Calculations on InCu7O4 [C2/m, monoclinic] with HSE yield a calculated largest spacing between adjacent energy levels near the Fermi level of 1.168 eV and a calculated gap between the highest occupied and lowest unoccupied levels of 1.168 eV.
Calculations on the neutral V_Cd defect in cadmium(II) sulfide (CdS) [I-4m2, tetragonal] (biaxial ε∥ = -0.5% on (001), 32 atoms/cell) with GGA-PBE (remark: doubtful: the moment doesn't fit the electron count, so bands are partly filled on this k-mesh) yield a calculated largest spacing between adjacent energy levels near the Fermi level of 1.136 eV and a calculated gap between the highest occupied and lowest unoccupied levels of 0.000 eV. Measurements on undoped CdS (P63mc) find a band gap of 2.4 eV (bulk).
Calculations on strontium titanium oxide (SrTiO3) [P4/mbm, tetragonal] with HSE yield a calculated largest spacing between adjacent energy levels near the Fermi level of 3.334 eV and a calculated gap between the highest occupied and lowest unoccupied levels of 3.334 eV. In experiments on SrTiO3 (Pm-3m), the band gap is 3.1 eV (powder, diffuse reflectance).
Calculations on the neutral In_Al defect (site 2 of 3) in InAl3O6 [Cm, monoclinic] (periodic cell with 30 atoms) with HSE yield a calculated largest spacing between adjacent energy levels near the Fermi level of 4.635 eV and a calculated gap between the highest occupied and lowest unoccupied levels of 4.635 eV.
With HSE06@PBE, we obtain for the neutral V_Hf defect in HfZrN2F2 [P-4m2, tetragonal] (periodic cell with 24 atoms) a calculated largest spacing between adjacent energy levels near the Fermi level of 1.965 eV, a calculated gap between the highest occupied and lowest unoccupied levels of 0.617 eV, a M_tot per cell of 2 Bohr magnetons and a maximum spin magnetic moment on a single atom of 0.166 Bohr magnetons.
Calculations on the Sb_S defect (site 2 of 2) in Zr3S2Se4 [R3, rhombohedral] (substituted fraction x = 1/8) with rev-vdW-DF2 yield a calculated largest spacing between adjacent energy levels near the Fermi level of 0.276 eV and a calculated gap between the highest occupied and lowest unoccupied levels of 0.000 eV.
Calculations on a neutral Ga interstitial in InGa4AlN6 [P3m1] (36-atom cell) with PBE0@PBE (remark: doubtful) yield a calculated largest spacing between adjacent energy levels near the Fermi level of 1.372 eV.
Calculations on the neutral V_O defect (12-fold site) in lanthanum yttriate (LaYO3) [P3m1, trigonal] (periodic cell with 30 atoms) with r²SCAN yield a calculated largest spacing between adjacent energy levels near the Fermi level of 3.042 eV and a calculated gap between the highest occupied and lowest unoccupied levels of 1.089 eV.